With PBEsol, we obtain for NbHf3C4 [Pmmm] an elastic Debye temperature of 597.5 K.

Calculations on LaCu2BiO2Se2 [P4mm] (biaxially strained by +1% in the (100) plane) with HSE06 (remark: without LO-TO splitting) yield a highest zone-center phonon of 439 cm-1.

Calculations on Y2Ni2Te [P-6m2] (biaxially strained by +1% in the (0001) plane) with revTPSS yield a theoretical band gap of 0.00 eV.

With MACE-MPA-0 (machine-learned potential), we obtain for HfTi3Zn2 [P-3m1] a lowest optical phonon at the zone centre (negative if imaginary) of 81.98 cm⁻¹.

Calculations on Ag2HgPbTe4 [I-42m] with SG4 yield a density of states within about 0.2 eV of the Fermi level of 0.275 states/eV per atom.

Calculations on In2Al3Sb4As [R3m] with r2SCAN (remark: without LO-TO splitting) yield a highest zone-center phonon of 355 cm-1.

Calculations on RhPS [P213] with PBEsol+DMFT yield a theoretical band gap of 1.76 eV.

Calculations on AgSbF4 [P4/mmm] with SevenNet-l3i5 (machine-learned potential) yield a shear modulus (Hill average) of 18.06 GPa, a Young's modulus (Hill average) of 49.68 GPa, an elastic constant C11 of 115.4 GPa, an elastic constant C12 of 60.62 GPa, an elastic constant C13 of 40.90 GPa and an elastic constant C33 of 92.38 GPa.

With PET-OMAD-S (machine-learned potential), we obtain for RhPTe [P213] (remark: without LO-TO splitting) a highest zone-center phonon of 349 cm-1.

Calculations on NbAu5 [Cmmm] (-2.4% uniaxial strain along [001], other dimensions held) with r2SCAN yield a density of states within about 0.2 eV of the Fermi level of 0.760 states/eV per atom, an energy relative to the unstrained cell of 6.447 meV/atom and a uniaxial stress, positive in tension of -5.141 GPa.

With PBEsol, we obtain for omega-phase Ti (-2.4% strain applied along the [1-100] axis) a volume of 16.3 Å³/atom. In experiments on unstrained Ti (P63/mmc), the volume is 17.66 Å³/atom (diffraction).

Calculations on Co4PtNi [P6/mmm] with MS-B86bl yield a magnetic moment of 1.47 μB/atom.

With r2SCAN, we obtain for Ti5In [P-62m] (biaxially strained by +1% in the (0001) plane) a strain normal to the (0001) plane of -0.626 %.

Calculations on Zn4SSeTe2 [P-42m] with PET-MAD-S 1.6 (machine-learned potential) yield a formation energy of -0.73 eV/atom.

Calculations on V3B2 [P4/mbm] with PBEsol yield a resistivity at 300 K of 9.1 μΩ cm. In the lab, V3B2 (P4/mbm) shows a resistivity of 19 μΩ cm.

Calculations on Pt3S8 [R-3] with r2SCAN yield a formation energy of -0.21 eV/atom.

Calculations on Nb4S3Se2Te3 [P3m1] with r²SCAN+rVV10 yield a density of 6.046 g/cm³, a mean distance to the nearest neighbour of 2.617 Å, a lattice constant a of 3.488 Å, a lattice constant c of 26.29 Å and a mean distance from the Nb site to its 6 nearest neighbours of 2.633 Å.

With rev-vdW-DF2, we obtain for ZrNbIn [I4mm] a density of states within about 0.2 eV of the Fermi level of 1.260 states/eV per atom and a mean Fermi velocity of 2.293 10⁵ m/s.

With r2SCAN, we obtain for Ag3AlB8 [P6/mmm] a formation energy of 0.34 eV/atom.

Calculations on NbRh2Pd [P4/mmm] with HSE06 yield a density of states within about 0.2 eV of the Fermi level of 0.633 states/eV per atom, a mean Fermi velocity of 4.040 10⁵ m/s, a shear modulus (Hill average) of 128.7 GPa, a Young's modulus (Hill average) of 332.1 GPa, an elastic constant C11 of 386.3 GPa and an elastic constant C12 of 200.3 GPa.

Calculations on Be2TeO [Cmmm] with PBEsol yield a volume of 14.1 Å³/atom.

Calculations on Al3P2As [P3m1] with PET-OMAD-S (machine-learned potential) yield a formation energy of -0.52 eV/atom.

With HSE06+D3, we obtain for ZnPSe2S [P-1] a highest zone-centre vibration of the computed cell of 572.3 cm⁻¹ and an energy of mixing from ZnPS3 and ZnPSe3 in the R-3 structure of 3.386 meV/atom.

Calculations on MgTe [R3m] (biaxially strained by -1% in the (0001) plane) with PET-OMat-S (machine-learned potential) yield a mean lattice thermal conductivity at 300 K of 9.317 W/(m K), a lattice thermal conductivity across the c axis at 300 K of 9.262 W/(m K), a lattice thermal conductivity along the c axis at 300 K of 9.426 W/(m K) and a mean lattice thermal conductivity at 300 K with a single isotope of each element of 9.601 W/(m K).